* tetragonal YOF (P4/nmm): GGA-PBEsol formation energy -3.93 eV/atom [experimental value: YOF (R-3m): formation enthalpy = -1235 kJ/mol (powder, 298 K, oxide melt drop solution calorimetry)]
* ZrMoN2 (Pmmn): PET-MAD-S 1.6 (machine-learned potential) formation energy -1.08 eV/atom
* TiZrTe<sub>6</sub> (Pm): rev-vdW-DF2 formation energy -0.60 eV/atom
* Ca6S5 (C2/m): HSE formation energy -2.08 eV/atom
* RbCdAsF6 (P312): r²SCAN formation energy -2.39 eV/atom
* AlTi<sub>2</sub>Si (P4/mmm): HSE formation energy -0.55 eV/atom
* Ca4PBiCl2 (P2/m): r²SCAN+D3(BJ)-ATM formation energy -1.76 eV/atom
* Al<sub>2</sub>Ga<sub>2</sub>Te<sub>5</sub>S (Cm): rVV10 formation energy -0.39 eV/atom